Computed values

SevenNet-l3i5 (machine-learned potential) run on ordered Cd0.25Zn0.75S (space group Amm2) finished: ΔE_f = -0.71 eV per atom
PBE0 run on PdP2 (space group C2/c) finished: calculated smallest direct gap = 1.956 eV
PBE run on Y2O3 (space group R-3c) finished: ΔE_f = -3.56 eV per atom; vs experiment: Y2O3 (Ia-3): formation enthalpy = -1907 kJ/mol (298 K)
PBE run on rock-salt CaO (space group Fm-3m) (remark: without LO-TO splitting) finished: maximum zone-center phonon frequency (no LO-TO splitting) = 272 cm-1; vs experiment: highest zone-centre phonon = 311 cm⁻¹
PBEsol run on W2CAl (space group R-3m) finished: D(E) averaged from about 0.2 eV below to about 0.2 eV above E_F = 0.713 states/eV per atom, average Fermi velocity = 3.629 10⁵ m/s
MACE-MPA-0 (machine-learned potential) run on ScBN2 (space group Cm), +0.8% (100) biaxial strain finished: average volume per atom = 9.8 A^3/atom
SCAN run on LuDyFe4 (space group F-43m), -1.2% (001) biaxial strain finished: D(E) averaged from about 0.2 eV below to about 0.2 eV above E_F = 1.687 states/eV per atom, spin polarisation in the vicinity of the Fermi level = 21.29 %, maximum local spin moment = 5.219 μB
rSCAN run on ordered Cd0.5Hg0.5O (space group P4/mmm) finished: average volume per atom = 13.8 A^3/atom; vs experiment: Cd0.5Hg0.5O (C2/m): volume = 15.04 Å³/atom (diffraction)
PBE run on CdCr2S4 thiospinel, non-spin-polarized finished: calculated band-gap energy = 0.00 eV; vs experiment: CdCr2S4 (spinel, Fd-3m): optical gap = 1.6 eV (300 K, approximate)
PET-MAD-S 1.6 (machine-learned potential) run on Ba3Zr3In2N2 (space group P-4m2) finished: ΔE_f = -0.50 eV per atom
r²SCAN run on ordered CdS0.5Se0.5 (space group I212121) finished: calculated band-gap energy = 1.24 eV
MACE-MPA-0 (machine-learned potential) run on Y2ScGaO6 (space group R3) finished: softest optical mode frequency at q = 0 (negative if unstable) = 134.1 cm-1
MACE-MPA-0 (machine-learned potential) run on Mg2PBr (space group P-6m2) (remark: doubtful: it includes the strain energy of another functional's geometry) finished: ΔE_f = -0.26 eV per atom
PBE run on PbHgSTe (space group R3m) (remark: doubtful: it includes the strain energy of another functional's geometry) finished: ΔE_f = -0.16 eV per atom
AM05 run on rock-salt ScN finished: average volume per atom = 11.2 A^3/atom; vs experiment: volume = 10.94 Å³/atom (diffraction)
PBE+U run on Ca2TmMn4O8 (space group Amm2) finished: ΔE_f = -2.48 eV per atom
PBEsol run on MgCd3Zn4O8 (space group P3m1) finished: ΔE_f = -1.43 eV per atom
PET-OMat-S (machine-learned potential) run on CoPdGe2 (space group P21) finished: compression modulus = 104 GPa
PBE run on Cr3Ga9C5 (space group Amm2) finished: magnetic moment = 0.13 μ_B/atom
PBEsol run on ThGeO4 (space group I41/a), -1.5% biaxial strain in the (001) plane (remark: without LO-TO splitting) finished: maximum zone-center phonon frequency (no LO-TO splitting) = 763 cm-1
LDA run on LiGaO2 (space group P4/mmm), +0.8% [001] uniaxial strain finished: calculated smallest direct gap = 1.467 eV; vs experiment: unstrained LiGaO2 (Pna21): band gap = 5.6 eV (powder, optical band gap)
PBE run on NbTiAl10 (space group P312) finished: ΔE_f = -0.20 eV per atom
r²SCAN run on Zr2RuPtNi2Si4 (space group C222) finished: average volume per atom = 14.6 A^3/atom
LDA run on MgAg (space group R-3m), (0001) plane strained biaxially by -4.5%, remaining dimensions unchanged finished: mean nearest-neighbor separation = 2.792 Å, minimum first-shell distance around Ag = 2.792 Å, longest center-to-vertex distance in the Ag coordination polyhedron = 2.848 Å